First-principles data

compound & space group & system & theory & remark & result & measured \\
\hline
Ca₂BN₂Cl & R3̄m, no. 166 & gap: own, wavelength: 589, thickness: 500 & r²SCAN with independent particles and r²SCAN's gap, at 589 nm & - & refractive index n at 589 nm (below the direct band gap) 1.95; refractive-index anisotropy Δn at 589 nm (when below the direct energy gap) 0.188 & - \\
ZrBeB & Pmma, no. 51 & - & r²SCAN with the coupling to phonons & - & electronic specific heat coefficient γ calculated with r2SCAN 2.70 mJ/(mol K²) & - \\
La3MnAlS7 & P63 & - & DFT-r2SCAN & - & atomic volume 23.0 Å³ per atom & - \\
Li₅ScCl₈ & Cmmm, no. 65 & - & DFT-r2SCAN & - & static ε_r 10.0 & - \\
BaAg₂MgV₂O₈ & P3̄, no. 147 & - & r²SCAN, averaged at 300 K & - & average hole effective mass 3.06 m0 & - \\
La2Ni2I & P21/m & - & phonons alone in r²SCAN, at 300 K & - & electron λ_mfp(300 K) 2.7 nm & - \\
GaSi₃P & Pmn2₁, no. 31 & - & DD-RSH-CAM with spin-orbit coupling & - & calculated E_g^dir − E_g (DD-RSH-CAM) 0.08 eV & - \\
Pt₃Sn₂Se₆ & R3m, no. 160 & - & HSE06 with spin-orbit coupling & - & proportion of conduction band edge spin polarization along one axis, HSE06 hybrid functional 53 %; HSE06 spin-splitting energy ΔE at the CBM 30 meV; bandgap calculated using HSE06 with SOC 1.09 eV; HSE06 spin-splitting energy ΔE at the VBM 0.000 meV; linear spin-splitting coefficient at the conduction band minimum (HSE06) 0.54 eV Å; linear spin-splitting coefficient at the valence band maximum (HSE06) 0.01 eV Å & - \\
AgSn₂SbTe₄ & Cmmm, no. 65 & - & r²SCAN+rVV10, for the best-conducting or the mean polarisation & - & ħω at interband Im ε = 1 (best-conducting or mean polarization) 0.54 eV & - \\
Mo3Te4 & R-3 & - & r²SCAN+rVV10 & - & magnetization M 0.00 μB/atom & - \\
Nd₂TiO₂Se₃ & C2/m, no. 12 & - & DFT-r2SCAN & 4f moments left out & magnetization M 0.00 μB/atom & - \\
YCdSi & I4/mmm, no. 139 & - & phonons alone in r²SCAN, at 300 K & - & electronic mean free path ℓ at T = 300 K calculated with r²SCAN 14.7 nm & - \\
RbSb2(PO4)(SO4)2 & P-1 & - & DFT-r2SCAN & - & mass density 3.86 g/cm^3; energy above the lowest-energy combination of other phases -8 meV atom⁻¹; cohesive energy per atom 4.49 eV/atom & - \\
UZr3C4 & Pm-3m & - & DFT-r2SCAN & the magnetic order is undecided & largest local moment 0.83 μ_B; μ_0M_s 0.00 T; magnitude of the spin polarization at the Fermi level 0.0 %; magnetic energy difference ΔE = E_other − E_FM (lowest-energy other order) -1.3 meV per magnetic atom & - \\
PdTeBr & P42/mmc & - & r²SCAN+rVV10, for the best-conducting or the mean polarisation & - & energy of the lowest-lying plasmon mode for the most conducting or the mean polarization 4.00 eV & - \\
Zn₂SiO₄ & I4̄2m, no. 121 & - & DFT-r2SCAN & without LO-TO splitting & top zone-centre optical mode 911 cm⁻¹ & - \\
BaCa2Au4 & Immm & - & isotropic Eliashberg theory in PBEsol & - & isotropic Migdal–Eliashberg critical temperature 0.0 K & - \\
Cu₂PdGe & Cmmm, no. 65 & - & a learned potential, on a structure that the potential relaxed and DFT didn't & - & equilibrium volume V_0 from ML force field relaxation only (no DFT relaxation) 13.93 Å³ per atom; E_f (MLIP energy and geometry, not DFT-relaxed) -0.084 eV/atom; ΔE_MLIP vs. competing phases (MLIP-relaxed, not DFT-relaxed) 168 meV atom⁻¹ & - \\
CaGd₂Al₂O₇ & I4/mmm, no. 139 & - & DFT-r2SCAN & - & largest local moment 6.86 μ_B; μ_0M_s 0.00 T; magnetic energy difference ΔE = E_other − E_FM (lowest-energy other order) -3 meV per magnetic atom & - \\
Cs₂(NO₂)Cl & Amm2, no. 38 & - & HSE06+D3 & - & magnetization M 0.00 μB/atom & - \\
Cs₂LiScCl₆ & Fm3̄m, no. 225 & - & r²SCAN+rVV10 & - & static ε_r 9.8 & - \\
Lu₂C₂Te & C2/m, no. 12 & - & r²SCAN+rVV10, for the best-conducting or the mean polarisation & - & energy of the lowest-lying plasmon mode for the most conducting or the mean polarization 17.83 eV & - \\
hexagonal ZnTe & P6₃mc, no. 186 & - & DD-RSH-CAM with spin-orbit coupling & - & calculated E_g^dir − E_g (DD-RSH-CAM) 0.00 eV & - \\
petedunnite (CaZnSi2O6) & C2/c & - & r²SCAN+rVV10 & - & atomic volume 11.0 Å³ per atom & volume = 11.10 Å³/atom (298 K, diffraction) \\
NiPS & P2₁3, no. 198 & - & DFT-r2SCAN & the magnetic order is undecided & largest local moment 0.45 μ_B; μ_0M_s 0.15 T; magnitude of the spin polarization at the Fermi level 45 %; magnetic energy difference ΔE = E_other − E_FM (lowest-energy other order) 2 meV per magnetic atom & - \\
CdZnGe₂As₄ & I4̄, no. 82 & - & DFT-r2SCAN & - & mass density 5.41 g/cm^3; energy above the lowest-energy combination of other phases 11 meV atom⁻¹ & - \\
La₂S₃ & Pnma, no. 62 & - & DFT-HSE06 & - & calculated band gap 1.73 eV & La2S3 (phase not stated): band gap = 2.91 eV \\
NaBiTi₂O₆ & Pmm2, no. 25 & - & DFT-r2SCAN & - & atomic volume 12.4 Å³ per atom & - \\
KCuTe2 & P4/nmm & - & DFT-r2SCAN & - & magnetization M 0.00 μB/atom & - \\
Ba5Hf3Sb2O15 & C2/m & - & r²SCAN with independent particles and HSE06's gap, where absorption reaches 1 per μm & by direct transitions alone, 0.33 eV above the indirect gap & photon energy at which the absorption coefficient reaches 1 μm⁻¹ 3.63 eV & - \\
NaTaO₂ & R3m, no. 160 & - & DFT-r2SCAN & without LO-TO splitting & top zone-centre optical mode 637 cm⁻¹ & - \\
LiMnBr₄ & I4̄, no. 82 & - & r²SCAN+U & - & ΔH_f -1.09 eV/atom & - \\